compound & symmetry & method & remark & enthalpy of formation [eV/atom] & experiment \\
\hline
orthorhombic molybdenum platinum germanide (MoPtGe) & Pnma & DFT-PBEsol & - & -0.22 & - \\
rutile TiO$_2$ & P4$_2$/mnm & DFT-HSE06 & doubtful: it includes the strain energy of another functional's geometry & -3.19 & formation enthalpy = -943.9 kJ/mol (298 K, CODATA review of thermochemical data) \\
tetragonal Hf-Fe-Cu compound Hf$_2$FeCu & P4/mmm & RPA@r2SCAN & - & -0.18 & - \\
ZrCoZn5 & P4/mmm & SCAN+rVV10 & doubtful: it includes the strain energy of another functional's geometry & -0.13 & - \\
WPtS3Se & Pm & vdW-DF-cx & doubtful: it includes the strain energy of another functional's geometry & -0.53 & - \\
rhombohedral thallium bismuth sulfide (TlBiS$_2$) & R3m & WC & - & -0.41 & - \\
tetragonal ordered Si$_{0.5}$Sn$_{0.5}$ & I$\bar{4}$m2 & AM05 & doubtful: it includes the strain energy of another functional's geometry & 0.29 & - \\
monoclinic platinum vanadium molybdenum selenide (PtVMoSe$_6$) & Cm & DFT-HSE06 & doubtful: it includes the strain energy of another functional's geometry & -0.58 & - \\